wolframite-type InO4V (P2/c) | hybrid DFT (HSE06) | calculated minimum direct energy gap: 3.038 eV
rhombohedral AsGaSZn (R3m), +2.25% biaxial strain in the (0001) plane | DD-RSH-CAM | calculated minimum direct energy gap: 1.925 eV
monoclinic CuSSe2SnY (Cc), +2.4% biaxial strain in the (100) plane | hybrid DFT (HSE06) | calculated minimum direct energy gap: 2.172 eV
tetragonal MgO3Zn2 (I4/mmm), at 1.5 GPa | hybrid DFT (HSE06) | calculated minimum direct energy gap: 4.498 eV [measured: MgO3Zn2 (alloy, P63mc): band gap = 3.99 eV (film, optical transmission)]